Simulation summary

Crystal & Space group & Case & Method & Volume per atom [A^3/atom] & observed \\
\hline
Mn$_2$HgSn & Pmmm, orthorhombic & +1.5% isotropic strain within the (100) plane & DFT (PBE) & 18.3 & - \\
Na$_2$S (sodium sulfide) & P6$_3$/mmc, hexagonal & - & DFT-LDA & 18.9 & Na2S (Fm-3m): volume 23.39 Å³/atom (diffraction) \\
Pb$_3$PdVO$_6$ & R$\bar{3}$c, rhombohedral & - & PBE+U & 14.9 & - \\
cubic boron arsenide & - & -0.8% isotropic strain within the (001) plane & RPBE & 14.3 & unstrained BAs (F-43m): volume 13.63 Å³/atom (diffraction) \\